With evGW0@PBEsol, we obtain for AgIrS2 [P-3m1] (lattice parameters set to NaIrS2 values) a calculated smallest valence-to-conduction band gap at the same k-point of 0.968 eV.
With GW (G0W0 from PBE), we obtain for hafnium germanate (HfGeO4) [I-4m2] a calculated bandgap energy of 4.97 eV.
With HSE06, we obtain for PbBi2O6 [P-31m] (lattice parameters set to CaBi2O6 values) a calculated bandgap energy of 1.01 eV. Experiment gives unstrained PbBi2O6 (PbSb2O6 type, P-31m) an optical gap of 1.92 eV (diffuse reflectance).
Calculations on Be2ZnHg5S8 [C2] with MACE-MPA-0 (machine-learned potential) yield a Voigt–Reuss–Hill shear modulus of 23.80 GPa, a VRH-averaged elastic modulus E of 62.92 GPa, a Poisson's ratio (Hill) of 0.322, a longitudinal sound velocity v_l (polycrystalline) of 3.792 km s⁻¹, a polycrystalline shear wave velocity of 1.943 km s⁻¹ and a Debye temperature derived from elastic moduli of 230.9 K.
With EV93, we obtain for Sr4CaSnS6 [C2/m] a calculated smallest valence-to-conduction band gap at the same k-point of 2.781 eV.
With HSE06, we obtain for ZnAlNO [Pmc21] an electron effective mass m* of 0.28 m0.
Calculations on TiHf2TaSi4 [Pmmm] (-0.75% uniaxial strain along [100]) with r²SCAN yield a volume of 16.2 Å³ per atom.
Calculations on Ce2TiO6 [P-3m1] with PBEsol yield a calculated bandgap energy of 1.10 eV.
Calculations on Zr3NbGa2C2 [P-6m2] with MACE-MPA-0 (machine-learned potential) yield a bulk modulus B of 126 GPa.
With r²SCAN, we obtain for Ca2RuCoSn4 [Amm2] (+1.5% biaxial strain in the (001) plane) a maximum distance from Ru to its first-shell neighbors of 3.254 Å and a relative change in the (001) interplanar spacing of -1.066 %.
Calculations on Sr2NiO2Br2 [I4/mmm] (no spin) with rev-vdW-DF2 yield a calculated bandgap energy of 0.00 eV.
With MACE-MPA-0 (machine-learned potential), we obtain for zinc blende magnesium telluride a bulk modulus B of 36 GPa.
Calculations on Pt4Ni [I4/mmm] with LDA yield a ΔE_f of -0.03 eV per atom.
With r²SCAN, we obtain for Fe3PtPdNi7 [Pmmm] (+1.8% shear strain between [010] and [001]) a total magnetic moment per atom of 1.29 Bohr magnetons per atom.
With LDA, we obtain for TiSiC2 [P63mc] a calculated bandgap energy of 1.10 eV.
Calculations on LiLuRhSb [F-43m] with SevenNet-0 (machine-learned potential) yield a ΔE_f of -0.79 eV per atom.
Calculations on LaAgInGa2 [Imm2] (on the lattice of LaCuInGa2) with r²SCAN yield a mean nearest-neighbour distance of 2.668 Å and an avg. NN distance at the Ag site (5 neighbors) of 2.580 Å.
With MVS, we obtain for molybdenum(VI) oxide (MoO3) [Cmcm] (uniaxially strained by +1% along [100]) a calculated smallest valence-to-conduction band gap at the same k-point of 1.302 eV. Experimentally, MoO3 (orthorhombic alpha-MoO3, Pnma) has a smallest direct gap of 3.2 eV (nanostructure, diffuse reflectance spectroscopy).
Calculations on Ga6AsP5 [C222] (+1.6% uniaxial strain along [010], other dimensions held) with HSE06 yield a calculated bandgap energy of 2.17 eV.
Calculations on CO2 [Pbcn] (at 1.5 GPa) with TASK (remark: doubtful) yield an electron effective mass m* of 3.10 m0.
Calculations on Cu4In2Sn [R-3m] with r²SCAN (remark: doubtful: it includes the strain energy of another functional's geometry) yield a ΔE_f of 0.22 eV per atom.
Calculations on Y3Tl [Pm-3m] (ε_biax = -1.5% in the (111) plane) with PBEsol (remark: without LO-TO splitting) yield an ω_max(Γ) of 182 cm-1.
With HSE06, we obtain for kyanite (Al2SiO5) (uniaxially strained by -1.5% along [010]) a maximum distance from Al to its first-shell neighbors of 1.998 Å and a mean lateral strain ε_lat of 0.306 %.
Calculations on Mn4Co3Fe [P4/mmm] with MEAM (force field) yield a bulk modulus B of 171 GPa.